Q: What does r2SCAN+rVV10 give for La3In2Ga (P-3m1)?
A: The theoretical band gap is 0.00 eV.

Task: estimate the r2SCAN result for hexagonal La2O2S (P-3m1) (-2% uniaxial strain along [1-100]).
Answer: volume 19.7 Å³/atom
Experiment gives unstrained La2O2S (P-3m1) a volume of 19.70 Å³/atom (diffraction).

Q: What does optPBE-vdW give for WCrNi (Imma) ((010) plane strained biaxially by +1%)?
A: The density of states within about 0.2 eV of the Fermi level is 1.195 states/eV per atom, the energy relative to the unstrained cell is 2.933 meV/atom and the mean in-plane stress, positive in tension is 3.680 GPa.

Task: estimate the PBEsol result for Cs6RbKHg4P4 (Cm) (remark: doubtful).
Answer: hole mass (harmonic mean over directions) 1.508 m_e

Task: estimate the LDA result for SrPtP6 (C2/m).
Answer: theoretical smallest direct gap 0.590 eV

Task: estimate the MACE-MPA-0 (machine-learned potential) result for CaPd4O8 (R-3m) (-1.5% biaxial strain in the (0001) plane).
Answer: volume 14.1 Å³/atom

Q: What does r2SCAN+SOC give for Sc6AlGaO2 (Fmmm) (-1.5% uniaxial deformation along [010])?
A: The density of states within about 0.2 eV of the Fermi level is 0.518 states/eV per atom.

Task: estimate the r2SCAN result for SnPbSeTe (Pmmm) (external pressure of 2 GPa).
Answer: volume 30.0 Å³/atom

Q: What does LDA give for CuVO3 (Im-3) ((111) plane strained biaxially by +0.8%)?
A: The density of states within about 0.4 eV of the Fermi level is 0.555 states/eV per atom.

Q: What does PBEsol give for Co2PdFe2 (C2/m)?
A: The mean distance from the Fe site to its 12 nearest neighbours is 2.567 Å.

Q: What does HSE06 give for MgCr2Cl6 (C2/m)?
A: The theoretical band gap is 2.54 eV.

Q: What does WC give for Li2HCl (R-3m) ((0001) plane strained biaxially by +1%)?
A: The theoretical band gap is 3.91 eV.

Task: estimate the EAM (force field) result for CoPt3 (P4/mmm).
Answer: lowest optical phonon at the zone centre (negative if imaginary) 79.01 cm⁻¹

Q: What does r2SCAN+D3(BJ) give for Ga2STe2 (C2/m) (shear strain of +1.2% between the [001] and [010] directions)?
A: The hole mass (harmonic mean over directions) is 0.405 m_e, the energy relative to the unstrained cell is 0.119 meV/atom and the shear stress is 0.107 GPa.

Task: estimate the PBEsol result for LiTaF6 (P42/mcm).
Answer: density 5.112 g/cm³, mean distance to the nearest neighbour 1.937 Å and lattice constant a 4.702 Å

Q: What does r2SCAN give for Ag3NO3Se (R3c) (uniaxially strained by +1.5% along [1-100], zero transverse strain)?
A: The mean electron effective mass is 0.47 m_e.

Q: What does HSE06 give for YHfNO2 (I212121) (external pressure of 10 GPa)?
A: The volume is 12.3 Å³/atom.

Task: estimate the r2SCAN result for Sr2Ti2Sb2OF2 (I4/mmm) (+2% biaxial strain in the (001) plane).
Answer: volume 20.1 Å³/atom

Task: estimate the r2SCAN result for TiAsO4F (C2/m) (on the lattice of HfAsO4F) (remark: doubtful).
Answer: mean electron effective mass 4.38 m_e

Q: What does r2SCAN give for VNi7Ge2 (I4/mmm) (external pressure of 2 GPa)?
A: The lattice constant a is 3.551 Å, the lattice constant c is 19.25 Å, the density is 8.307 g/cm³, the mean distance to the nearest neighbour is 2.379 Å, the shortest distance from Ni to its first shell of neighbours is 2.342 Å and the longest distance from Ni to its first shell of neighbours is 2.511 Å.

Task: estimate the r2SCAN+D3(BJ) result for Sn3Zr2SSe9 (P3m1).
Answer: mean electron effective mass 0.47 m_e

Task: estimate the PBEsol result for Cd2Mg4S5Se (P3m1).
Answer: formation energy -1.12 eV/atom

Q: What does r2SCAN give for Nb4Ta3Mo2 (P-3m1) (external pressure of 6 GPa)?
A: The change in volume is -2.763 %.

Task: estimate the r2SCAN result for HfW2N3 (P21/m).
Answer: theoretical band gap 0.00 eV